DFT results

compound & symmetry & case & functional & remark & result & lab value \\
\hline
RbFeO6I & P312 & at 5 GPa & PBEsol+U & - & largest atomic spin magnetic moment 3.502 μ_B & - \\
La$_2$RbTlO$_4$ & No. 187 & - & MACE-MPA-0 (machine-learned potential) & - & ΔH$_f$ -2.6 eV/atom & - \\
Na$_2$SiSe$_3$ & No. 36 & - & DFT (PBEsol) & - & polycrystalline transverse sound velocity 1.635 km s⁻¹; Debye temperature derived from elastic moduli 181.3 K & - \\
Zr$_2$Ta$_3$CN$_4$ & No. 156 & - & PET-OMat-S (machine-learned potential) & - & V/N 12 A^3/atom & - \\
Nb4CoNi3Si4 & Pm & - & MACE-MPA-0 (machine-learned potential) & - & wavenumber of the lowest-lying optical phonon at the Brillouin zone centre (negative if imaginary) 115.6 1/cm & - \\
Al$_2$InC & No. 194 & under an applied pressure of 4 GPa & DFT (PBEsol) & - & V/N 14 A^3/atom & - \\
TlMoOCl$_4$ & No. 5 & under uniaxial strain of +3% in the [001] direction, other dimensions fixed & HSE06 hybrid DFT & - & largest atomic spin magnetic moment 0.865 μ_B & - \\
Al$_2$AuCuTe$_4$ & No. 82 & under an applied pressure of 2 GPa & r2SCAN meta-GGA & - & conduction-band effective mass 0.12 m_e & - \\
Cu2MnHfS4 & I-42m & +1% biaxial strain in the (010) plane & r2SCAN meta-GGA & - & V/N 20 A^3/atom & - \\
Cu2HgSnSe2S2 & Fmm2 & -0.8% biaxial strain in the (001) plane & SevenNet-0 (machine-learned potential) & - & strain-induced change in total energy 0.501 meV per atom; ⟨σ$_∥$⟩ (tension positive) -0.427 GPa & - \\
TiNiSi-type CoMnSi & - & - & DFT (PBEsol) & - & first-shell Si bond distance (max.) 2.512 Å & - \\
Ga$_2$MoSbO$_8$ & No. 65 & - & r2SCAN meta-GGA & not the ground state & largest atomic spin magnetic moment 0.875 μ_B & - \\
CO$_2$ & No. 62 & input space group Pnma, No. 62 & SevenNet-l3i5+D3(BJ) (machine-learned potential) & doubtful: it relaxed to a cell whose proportions differ from the given one's by over 8% & V/N 14 A^3/atom & CO2 (Pa-3): volume = 14.82 Å³/atom (150 K, diffraction) \\
AgFr$_2$F$_6$ & No. 225 & - & DFT (PBEsol) & - & calculated energy gap 0.0 eV & - \\
C$_4$H$_5$N$_3$O$_2$ & No. 1 & under an applied pressure of 3 GPa & HSE12 & - & calculated energy gap 3.4 eV & - \\
Al$_6$AgCo$_5$ & No. 65 & - & PET-OMat-S (machine-learned potential) & - & polycrystalline shear modulus in the Voigt-Reuss-Hill approximation 58.70 GPa; polycrystalline Young's modulus (Hill) 156.2 GPa; ν$_{VRH}$ 0.330; isotropic aggregate V$_P$ 6.067 km s⁻¹; polycrystalline transverse sound velocity 3.053 km s⁻¹; Debye temperature derived from elastic moduli 440.4 K & - \\
Pt$_4$WSSe$_9$ & No. 156 & - & optB88-vdW & - & DOS near E$_F$ (about ±0.4 eV) 0.254 states/eV per atom & - \\
AlNb$_4$ & No. 69 & - & r2SCAN meta-GGA & - & V/N 18 A^3/atom & - \\
PtIrGeSi & Pm & - & PET-OMAD-S (machine-learned potential) & - & V/N 15 A^3/atom & - \\
TiCu2Al & Fm-3m & - & PBEsol+DMFT & - & long-time d-shell moment in the paramagnet (maximum over sites) 0.142 μ_B; largest instantaneous d-shell magnetic moment 1.661 μ_B; quasiparticle mass enhancement factor m*/m$_b$ 1.148 & - \\
AlK$_2$F$_6$ & No. 164 & under an applied pressure of 10 GPa & OFR2 & - & DOS near E$_F$ (about ±0.2 eV) 1.270 states/eV per atom & - \\
MnFe2Ge3 & Cmmm & - & r2SCAN+rVV10 & - & net spin moment 1.0 μB per atom & - \\
RuN$_3$O$_3$Br & No. 186 & - & HISS & - & calculated minimum vertical band gap 2.570 eV & - \\
Ga4PAsSb2 & Amm2 & at 1 GPa & MACE-MPA-0 (machine-learned potential) & - & polycrystalline shear modulus in the Voigt-Reuss-Hill approximation 29.82 GPa; polycrystalline Young's modulus (Hill) 76.68 GPa; ν$_{VRH}$ 0.286; isotropic aggregate V$_P$ 4.398 km s⁻¹; polycrystalline transverse sound velocity 2.409 km s⁻¹; Debye temperature derived from elastic moduli 272.1 K & - \\
Pb$_2$H$_3$Cl & No. 164 & - & PET-OMat-S (machine-learned potential) & - & ΔH$_f$ 0.0 eV/atom & - \\
Co3Ga2Al2 & R-3m & - & r2SCAN meta-GGA & - & calculated energy gap 0.0 eV & - \\
Co$_5$Cu$_3$ & No. 25 & lattice parameters set to Rh$_3$Co$_5$ values & r2SCAN meta-GGA & - & DOS near E$_F$ (about ±0.2 eV) 0.650 states/eV per atom; spin polarization near the Fermi level -59.65 %; largest atomic spin magnetic moment 1.977 μ_B & - \\
BaAg2InSe4 & I-42m & - & DFT (PBEsol) & - & V/N 26 A^3/atom & - \\
IrSr$_2$O$_4$ & No. 139 & - & r2SCAN+SOC & - & net spin moment 0.1 μB per atom & IrSr2O4 (I41/acd): saturation moment per atom = 0.0071 μB (polycrystal, 5 K, weak ferromagnet, value at 70 kOe, magnetometry) \\
Ti$_3$CrC$_2$N$_2$ & No. 156 & - & MACE-MPA-0 (machine-learned potential) & without LO-TO splitting & maximum zone-center phonon frequency (no LO-TO splitting) 581 1/cm & - \\
Nb$_3$ZrSi$_2$ & No. 42 & - & MACE-MPA-0 (machine-learned potential) & - & wavenumber of the lowest-lying optical phonon at the Brillouin zone centre (negative if imaginary) 113.0 1/cm & - \\
Zr$_3$Mg$_5$ & No. 139 & (001) in-plane biaxial strain of -1.5% & DFT (PBEsol) & - & V/N 21 A^3/atom & - \\